Calculated properties

Compound	Symmetry	Case	Theory	Volume [Å³/atom]	experiment
LaBe2B3O8	#1	-	r2SCAN+rVV10	8.2	-
Bi4As4O11S	#1	-	r2SCAN+D4	16.2	-
Na4Zn3(AsO4)3Cl	#218	-	r2SCAN meta-GGA	16.8	-
MgNiP2O7	#4	-	r2SCAN+U	12.0	-
InWO4	#15	non-spin-polarized	r2SCAN meta-GGA	12.8	-
Li3Ti2V3FeCo4Ge5	#44	-	r2SCAN+rVV10	12.4	-
TlBi	#11	-	r2SCAN meta-GGA	32.1	-
CuPSe	Pnma	-	r2SCAN meta-GGA	19.3	-
SrTh2B2O8	#166	-	r2SCAN+rVV10	10.9	-
KSe2	#36	-	r2SCAN+rVV10	30.6	-
HfGe2O6	#136	-	HSE06 hybrid DFT	10.4	-
GeTe (germanium telluride)	#166	-	r2SCAN+rVV10	28.5	GeTe (Fm-3m): volume = 27.16 Å³/atom (diffraction)
corundum iridium(III) oxide	-	non-spin-polarized	r2SCAN meta-GGA	11.0	-
Ag2BeGeS4	#82	-	r2SCAN meta-GGA	19.8	-
OsCuAl3	#156	-	r2SCAN meta-GGA	15.3	-
Rb2HfO3	Cmcm	-	r2SCAN0	19.1	-
Hf2S	P63/mmc	-	rev-vdW-DF2	18.9	-
Sn4Sb2Te	#166	-	optB86b-vdW	30.3	-
Rb2TiO3 (rubidium metatitanate)	#64	-	r2SCAN+U	20.0	-
TiFeIrAl	F-43m	-	r2SCAN meta-GGA	13.1	-
Si3Te2O12	#148	-	r2SCAN meta-GGA	13.2	-
TiNbB4	#191	-	r2SCAN meta-GGA	8.9	-
LiBa3Ta2O5(BO3)2F	#38	-	r2SCAN meta-GGA	13.6	-
CaWN2	#194	-	r2SCAN meta-GGA	11.2	-
NaAl(CN2)2	Pnma	-	r2SCAN+rVV10	13.5	-
chalcopyrite TlAgTe2	-	-	r2SCAN+rVV10	34.5	TlAgTe2 (I-4m2): volume = 29.23 Å³/atom (diffraction)
ZnAl3As3Se	#31	-	HSEsol	22.5	-
MoSi2 (molybdenum disilicide)	#62	-	r2SCAN meta-GGA	14.1	MoSi2 (I4/mmm): volume = 13.42 Å³/atom (diffraction)
ZnCrO4 (zinc chromate)	#63	-	r2SCAN meta-GGA	11.9	-
corundum-type Mg4Nb2O9	-	-	HSE06 hybrid DFT	10.7	volume = 10.79 Å³/atom (diffraction)
Ca2Cu3Zn14	R-3m	-	r2SCAN meta-GGA	15.2	-
Sn2GeN4	#227	-	r2SCAN meta-GGA	12.0	-